According to r²SCAN, the Tm2In3(310) surface [P4/m, no. 83] has a work function of 3.62 eV.

According to Boltzmann equation in r²SCAN, Lu2ZrO5 [Cmcm, no. 63] has a share of the lattice thermal conductivity that is tunnelling between modes at 300 K by the Boltzmann equation in r2SCAN of 2.35 %, a ratio of the best direction's lattice thermal conductivity to the worst's at 300 K by the Boltzmann equation in r2SCAN of 1.59, a lattice thermal conductivity in its worst direction at 300 K by the Boltzmann equation in r2SCAN of 8.73 W/(m K), a mean width of the phonons, as a share of their frequency, at 300 K by the Boltzmann equation in r2SCAN of 1.67 %, a mean lattice thermal conductivity at 300 K by the Boltzmann equation in r2SCAN of 11.81 W/(m K) and a mean lattice thermal conductivity in r2SCAN at 300 K in grains of 20 nm of 3.74 W/(m K).

At the r²SCAN+rVV10 level, NiRu3Ga4 [Pmmm, no. 47] shows a volume of 13.0 Å³ per atom.

At the r²SCAN level, the (101) surface of wulfenite (PbMoO4) shows an ionization potential of 6.19 eV.

According to HSE, Cs2KCrCl6 [Fm-3m] has a formation energy of -1.90 eV per atom.

At the r²SCAN level, the (120) surface of NdGaO3 [Pnma] shows a surface energy of 1.44 J/m².

According to anisotropic Eliashberg theory in r²SCAN, Sc2ZnS [R-3m, no. 166] (spin-orbit: if heavy) has a superconducting temperature by anisotropic Eliashberg theory in r2SCAN, with any correction for spin-orbit coupling of 0.5 K.

According to r²SCAN+rVV10, Ti4NiBi2 [I4/mcm, no. 140] has a shear modulus of 55 GPa and a Young's modulus of 138 GPa.

At the r²SCAN+U+rVV10 level, Li3Mn2Cl8 [P2/c, no. 13] shows a shear modulus of 12 GPa and a Young's modulus of 31 GPa.

According to r²SCAN+U, K2Mn3(HPO3)4 [R-3m, no. 166] has a density of 3.10 g/cm³ and an energy above competing phases of -16 meV/atom.

At the r²SCAN level, SrAl2O4 [P21/m] shows a volume of 11.1 Å³ per atom. In experiments on SrAl2O4 (P21), the volume is 13.71 Å³/atom (diffraction).

According to r²SCAN, the ordered CaZr0.5Ti0.5GeO5(110) surface [P-1, no. 2] has a surface energy of 0.83 J/m².

At the r²SCAN, harmonic level, pyrochlore La2Hf2O7 [Fd-3m] (element: La) shows a root-mean-square displacement of La along one axis at 298 K by r2SCAN of 0.081 Å.

At the r²SCAN+rVV10 level, TaMoTe4 [Pmn21, no. 31] shows a plasma frequency along a of 3.16 eV, a plasma frequency along b of 1.92 eV, a plasma frequency along c of 1.28 eV and a highest plasma frequency of any direction of 3.16 eV.

According to r²SCAN+rVV10, NdCo2Ge2 [I4/mmm, no. 139] has a share of sunlight that a flat surface absorbs of 50 %, a transmittance of daylight through a film 10 nm thick of 33 %, a plasmonic quality −ε1/ε2 at 633 nm of 0.00 and a reflectance at 633 nm of 44 %.

At the r²SCAN level, Sr2Zn3As2O2 [I4/mmm, no. 139] shows a bulk modulus of 75 GPa.

According to r²SCAN, HfRe [Pm-3m, no. 221] has a shear modulus of 84 GPa and a Young's modulus of 223 GPa.

According to r²SCAN+rVV10, B2S2O9 [C2] has a volume of 10.4 Å³ per atom.

According to r²SCAN, Nb3GeC [Cmcm, no. 63] has a net magnetic moment of 0.00 μB per atom.

At the r²SCAN+rVV10 level, the AuSb3(10-14) surface [R-3m, no. 166] shows a work function of 4.31 eV.

At the r²SCAN, with independent particles level, LaRhGa2 [Cmcm, no. 63] shows a film's extinction coefficient k at 193 nm of 1.86, a film's refractive index n at 193 nm of 1.31 and a thickness for an optical density of 3 at 193 nm of 59 nm.

At the r²SCAN level, the (221) surface of PdAg [Pm-3m] shows a work function of 4.72 eV.

At the r²SCAN level, ZrCu4Al2 [I4/mmm, no. 139] shows a density of 6.84 g/cm³, an energy above competing phases of 37 meV/atom, a cohesive energy of 4.38 eV/atom and a states at Fermi level of 0.26 per eV per atom.

At the HSE06, with r²SCAN's spin-orbit correction level, TlLaS2 [R-3m] shows a theoretical band gap in the photodiode of 2.53 eV.

According to Boltzmann transport at a constant relaxation time (r²SCAN's bands fitted to HSE06's, with spin-orbit coupling), ordered Mg0.5Cd0.5GeP2 [I-4, no. 82] (temperature: 600, bands: hse06, doping: 19) has a Seebeck coefficient with 10¹⁹ holes per cm³ at 600 K from the bands alone of 410 μV/K, a conductivity mass with 10¹⁹ holes per cm³ at 600 K of 0.58 mₑ, a complexity factor with 10¹⁹ holes per cm³ at 600 K of 3.0, a peak power factor with holes at 600 K for 10 fs of 41.7 μW/(cm K²), a peak power factor with holes at 600 K for 10 fs along the best axis of 44.7 μW/(cm K²) and a ratio of the best axis's peak power factor with holes at 600 K to the worst axis's at that doping of 1.1.

At the Boltzmann equation in the hybrid HSE06 level, VO [Pmmn, no. 59] shows a share of the lattice thermal conductivity that is tunnelling between modes in HSE06 at 300 K of 0.19 % and a mean width of the phonons, as a share of their frequency, in HSE06 at 300 K of 0.6 %.

According to AMSET without the carriers' screening of phonons (r²SCAN's bands fitted to HSE06's, with spin-orbit coupling), CdGaSbS [R3m] has a mobility of electrons at 600 K by AMSET of 214 cm²/(V s), a peak power factor with electrons at 600 K by AMSET of 7.4 μW/(cm K²), a Seebeck coefficient with 10¹⁹ electrons per cm³ at 600 K by AMSET of -174 μV/K, a peak figure of merit with electrons at 600 K for an assumed lattice of 0.34, a mobility of electrons at 600 K by AMSET along the second-best axis of 188 cm²/(V s) and a rate at which polar phonons scatter electrons in the pure crystal at 600 K of 43.8 per ps.

According to r²SCAN+rVV10, BaLaO [P4/nmm, no. 129] (remark: the magnetic order is undecided) has a net magnetic moment of 0.00 μB per atom.

According to r²SCAN's bands fitted to HSE06's (with spin-orbit coupling), BaAu2SnS4 [I222, no. 23] has a band gap of the bands used, in HSE06 with spin-orbit coupling of 1.46 eV.

According to r²SCAN, the Fe3Pd8(20-5) surface [C2/m, no. 12] has a work function of 4.66 eV.

According to r²SCAN, Y2SbSe [Pmmn, no. 59] has a bulk modulus of 71 GPa.

According to r²SCAN, Ti6Ni7 [I4/mmm, no. 139] (wavelength: 633, thickness: 10) has a yellowness b* of -7, a chroma C* of 8, a share of sunlight that a flat surface absorbs of 44 %, a transmittance of daylight through a film 10 nm thick of 26 %, a width of the hyperbolic range of photon energy of 0.00 eV and a contrast of the reflectance between polarisations at 633 nm of 6 points.